Simulation summary

Q: What does PBE+D3(BJ) give for monoclinic WTeSe in #12?
A: The mean atomic volume is 22 A^3/atom.

Q: What does MACE-MPA-0 (machine-learned potential) give for tetragonal YRu₂P₂ in #139?
A: The mean atomic volume is 16 A^3/atom.

Task: estimate the PET-OMat-S+D3(BJ) (machine-learned potential) result for 15R-ZnS.
Answer: mean atomic volume 19 A^3/atom
Measurements on it find a volume of 19.85 Å³/atom (15-layer polytype, diffraction).

Q: What does MACE-MPA-0 (machine-learned potential) give for orthorhombic WCr₂Si₆ in #21?
A: The mean atomic volume is 13 A^3/atom.